Simulation summary

HSE06+D3 run on NO2Br (space group Pnma) finished: E_f = -0.03 eV atom⁻¹
DFT-r2SCAN run on Ba(N3)2 (space group Fddd) finished: E_f = -0.23 eV atom⁻¹; vs measured: Ba(N3)2 (P21/m): formation enthalpy = -22.26 kJ/mol (thermochemical measurement)
DFT-HSE06 run on cotunnite HfO2 finished: E_f = -3.50 eV atom⁻¹; vs measured: HfO2 (phase not stated): formation enthalpy = -1113 kJ/mol (298 K)
DFT-r2SCAN run on LaCu2Zn3 (space group P6/mmm) finished: E_f = -0.31 eV atom⁻¹
DFT-r2SCAN run on NaSrCu2P2 (sodium strontium copper phosphide) (space group P63/mmc) finished: E_f = -0.66 eV atom⁻¹
r2SCAN+rVV10 run on Mg4CdS5 (space group C2/m) finished: E_f = -1.50 eV atom⁻¹
r2SCAN+rVV10 run on Cm2Ti2O5S2 (space group I4/mmm) finished: E_f = -3.15 eV atom⁻¹
DFT-r2SCAN run on LiFeS2 (space group I-42d) finished: E_f = -0.95 eV atom⁻¹
DFT-r2SCAN run on CaLaNi4Zn6 (space group P6/mmm), no spin finished: E_f = -0.32 eV atom⁻¹
DFT-HSE06 run on CsClO4 (space group P-43m) finished: E_f = -0.61 eV atom⁻¹; vs measured: CsClO4 (Pnma): formation enthalpy = -0.7654 eV/atom (298 K)
r2SCAN+rVV10 run on Tl3InAs2 (thallium indium arsenide) (space group P-1) finished: E_f = -0.10 eV atom⁻¹
r2SCAN+rVV10 run on CsCaSbSe4 (space group P21) finished: E_f = -1.11 eV atom⁻¹
DFT-r2SCAN run on CuCo2O4 (copper cobalt oxide) (space group I41/amd) finished: E_f = -1.19 eV atom⁻¹
r2SCANh run on Li2Be2GeO5 (space group Pna21) finished: E_f = -2.45 eV atom⁻¹
DFT-PBE run on CsInSn2S6 (cesium indium tin sulfide) (space group C2/m) finished: E_f = -0.66 eV atom⁻¹
DFT-r2SCAN run on CoV2S4 (cobalt vanadium sulfide) (space group Fd-3m) finished: E_f = -1.01 eV atom⁻¹
r2SCAN+rVV10 run on K2NiF4-type Rb2MgF4 finished: E_f = -3.43 eV atom⁻¹
DFT-PBE run on BaLaCu2O4 (barium lanthanum copper oxide) (space group I-42m) finished: E_f = -1.86 eV atom⁻¹
DFT-r2SCAN run on MgNi2B2 (magnesium nickel boride) (space group I4/mmm) finished: E_f = -0.26 eV atom⁻¹
r2SCAN+D4 run on BiAsTe3 (space group C2/m) finished: E_f = -0.11 eV atom⁻¹
DFT-r2SCAN run on Th4Pa3Ru3 (space group Cmcm) finished: E_f = -0.27 eV atom⁻¹
DFT-r2SCAN run on intermetallic SmIrBi (space group P-62m) finished: E_f = -0.71 eV atom⁻¹
r2SCAN+U run on Cs3MnF5 (cesium manganese fluoride) (space group P4/mmm) finished: E_f = -2.97 eV atom⁻¹
DFT-PBE run on Rh2SF (space group P-6m2) finished: E_f = -0.54 eV atom⁻¹
DFT-r2SCAN run on GdLuO3 (gadolinium lutetium oxide) (space group Pnma) finished: E_f = -3.71 eV atom⁻¹
DFT-r2SCAN run on KLiP2O6 (space group P21) finished: E_f = -2.43 eV atom⁻¹
DFT-r2SCAN run on Na2PtP (sodium platinum phosphide) (space group P63/mmc) finished: E_f = -0.53 eV atom⁻¹
DFT-r2SCAN run on Y4Cu3AuO12 (yttrium copper gold oxide) (space group Pm) finished: E_f = -2.24 eV atom⁻¹
r2SCAN+rVV10 run on Mo5O14Cl2 (space group Pc) finished: E_f = -1.97 eV atom⁻¹
DFT-PBE run on CsSbCl6 (space group C2/c), no spin finished: E_f = -1.13 eV atom⁻¹
r2SCAN+rVV10 run on Cs2Bi4OF12 (space group F-43m) finished: E_f = -2.60 eV atom⁻¹
DFT-PBE run on CuO (copper oxide) (space group P6222) finished: E_f = -0.47 eV atom⁻¹; vs measured: CuO (tenorite, C2/c): formation enthalpy = -157.3 kJ/mol (298 K)